We ran r2SCAN on LaNbO4 [I41/amd] and found that its E_form is -3.41 eV/atom.
When Cu2PtY3Mg3 [P-62m] is calculated with OFR2, the E_form is -0.44 eV/atom.
When YbSb2O4I [P4/mmm] is calculated with optPBE-vdW, the E_form is -1.91 eV/atom.
We ran r2SCAN on ZrGe5As8 [I-4] and found that its E_form is 0.04 eV/atom.
We ran PBEsol on ilmenite NiTiO3 [R-3] and found that its E_form is -2.14 eV/atom. In experiments on it, the formation enthalpy is -1202 kJ/mol (298 K, Kubaschewski's thermochemical tables).
We ran r2SCAN on Sn4Ca2Sr [Immm] and found that its E_form is -0.63 eV/atom.
When Hg4ZnSeTe4 [Imm2] is calculated with vdW-DF2 (remark: doubtful: it includes the strain energy of another functional's geometry), the E_form is -0.14 eV/atom.
We ran PBEsol on GaIn2La6Ge [F222] and found that its E_form is -0.54 eV/atom.
We ran vdW-DF-cx on MoK3Te4 [I-43m] (remark: doubtful: it includes the strain energy of another functional's geometry) and found that its E_form is -0.61 eV/atom.
When AlInPt6 [P4/mmm] is calculated with PBEsol, the E_form is -0.54 eV/atom.
We ran RPA@r2SCAN on RhRbS2 [R-3m] (remark: doubtful: it includes the strain energy of another functional's geometry) and found that its E_form is -0.94 eV/atom.
When Cr2W3 [P4/mmm] is calculated with SCAN (remark: doubtful: it includes the strain energy of another functional's geometry), the E_form is 0.04 eV/atom.
We ran LDA on rhombohedral GST-427 (remark: doubtful: it includes the strain energy of another functional's geometry) and found that its E_form is -0.11 eV/atom. Experimentally, it has a formation enthalpy of -134.9 kJ/mol (layered tetradymite-like, 298 K, silver-saturated, extrapolated from 455-505 K, EMF of galvanic cells).
When In3Ti2 [P4/m] is calculated with MACE-MPA-0 (machine-learned potential), the E_form is -0.10 eV/atom.
When Hg4Pb3Se2Te5 [R3m] is calculated with PBEsol+D3(BJ) (remark: doubtful: it includes the strain energy of another functional's geometry), the E_form is -0.03 eV/atom.
When Sn4Cd4SeSTe6 [P-1] is calculated with PET-MAD-S 1.6 (machine-learned potential), the E_form is -0.38 eV/atom.
When SrCu2GeSe4 [I-42m] is calculated with HSE06 (remark: doubtful: it includes the strain energy of another functional's geometry), the E_form is -0.80 eV/atom.
We ran MACE-MPA-0 (machine-learned potential) on Co2Se3 [P21/m] and found that its E_form is -0.29 eV/atom.
We ran LAK on Al3TaTi2 [Cmmm] (remark: doubtful: it includes the strain energy of another functional's geometry) and found that its E_form is -0.40 eV/atom.
We ran LDA on In2AgNi [P21/m] (remark: doubtful: it includes the strain energy of another functional's geometry) and found that its E_form is -0.03 eV/atom.
When InS [Pm-3m] is calculated with r2SCAN, the E_form is -0.26 eV/atom. In the lab, InS (Pnnm) shows a formation enthalpy of -133.9 kJ/mol, or -0.6939 eV/atom (298 K).
We ran r2SCAN on TiHfCN [P4/mmm] (remark: doubtful: two programs disagree under PBEsol) and found that its E_form is -1.58 eV/atom.
We ran HSE06 on SrZn2Sn2 [P21/m] and found that its E_form is -0.39 eV/atom.
When SnFeLa3 [P4mm] is calculated with r2SCAN, the E_form is -0.37 eV/atom.
When PbMg2S3 [P3m1] is calculated with PET-OMat-S (machine-learned potential), the E_form is -1.03 eV/atom.
We ran RPA@r2SCAN on CuAg [P4/mmm] (remark: doubtful: it includes the strain energy of another functional's geometry) and found that its E_form is 0.10 eV/atom.
When PbIn2O4 [R-3m] is calculated with SCAN+rVV10 (remark: doubtful: it includes the strain energy of another functional's geometry), the E_form is -1.50 eV/atom.
When Sn3S2Se2Te2 [P3m1] is calculated with rev-vdW-DF2, the E_form is -0.27 eV/atom.
When Sn4Ti6Zr [R-3m] is calculated with MS1 (remark: doubtful: it includes the strain energy of another functional's geometry), the E_form is -0.49 eV/atom.
We ran vdW-DF-cx on BiSc2Y2Se3 [Cmmm] and found that its E_form is -1.57 eV/atom.
When HgCdSe2 [P-4m2] is calculated with r2SCAN, the E_form is -0.49 eV/atom.
When InB3N3Sb [Cm] is calculated with PBEsol, the E_form is -0.75 eV/atom.